At the DFT-r2SCAN level, tetragonal GaNaS2 [I-42d] shows a bulk modulus of 38 GPa. According to r2SCAN+U, orthorhombic NiTm2BaO5 [Immm] has a bulk modulus of 154 GPa. According to DFT-r2SCAN, tetragonal SnMgCu2S4 [I-42m] has a bulk modulus of 71 GPa. At the DFT-r2SCAN level, hexagonal Ga2HgAu2 [P63/mmc] shows a bulk modulus of 80 GPa. According to r2SCAN+U, tetragonal SnMnCdO4 [P4122] has a bulk modulus of 143 GPa. At the r2SCAN+rVV10 level, tetragonal Au2CuSbTe4 [I-42m] shows a bulk modulus of 58 GPa. At the DFT-r2SCAN level, tetragonal V8O [P42/mnm] shows a bulk modulus of 211 GPa. At the r2SCAN+rVV10 level, Mg2SeS [R-3m] shows a bulk modulus of 74 GPa. At the DFT-r2SCAN level, rhombohedral InZnPS [R3m] shows a bulk modulus of 69 GPa. At the DFT-r2SCAN level, monoclinic SnBa5I5 [C2/m] shows a bulk modulus of 17 GPa. According to DFT-r2SCAN, orthorhombic NiNdSi3 [Cmmm] has a bulk modulus of 122 GPa. According to DFT-r2SCAN, ZnAlAsS [Pmn21] has a bulk modulus of 74 GPa. At the DFT-r2SCAN level, Ca3GaN3 [P21/c] shows a bulk modulus of 91 GPa. According to DFT-r2SCAN, Sc3ZrN3 [C2/m] has a bulk modulus of 165 GPa. At the r2SCAN+rVV10 level, orthorhombic ZrAgRbS3 [Cmcm] shows a bulk modulus of 43 GPa. According to DFT-r2SCAN, Ti3Si [P42/n] has a bulk modulus of 133 GPa. At the r2SCAN+D4 level, orthorhombic AuAsSe [Pca21] shows a bulk modulus of 41 GPa. According to r2SCAN+U, tetragonal Fe7Zn2O12 [I41/amd] has a bulk modulus of 183 GPa. According to DFT-r2SCAN, Sc6Al2N [Fm-3m] has a bulk modulus of 83 GPa. At the DFT-r2SCAN level, epsilon-Bi2O3 [Pccn] shows a bulk modulus of 28 GPa. Experimentally, Bi2O3 (alpha, monoclinic, P21/c) has a bulk modulus of 85.4 GPa (powder, 300 K, high-pressure synchrotron XRD). At the DFT-r2SCAN level, Ti2Zn2Al [I4/mmm] shows a bulk modulus of 112 GPa. At the DFT-r2SCAN level, InAl2P3 [Imm2] shows a bulk modulus of 83 GPa. At the r2SCAN+rVV10 level, Mg2TeS [R3m] shows a bulk modulus of 46 GPa. According to r2SCAN+rVV10, orthorhombic ZnBa2P2 [Ibam] has a bulk modulus of 47 GPa.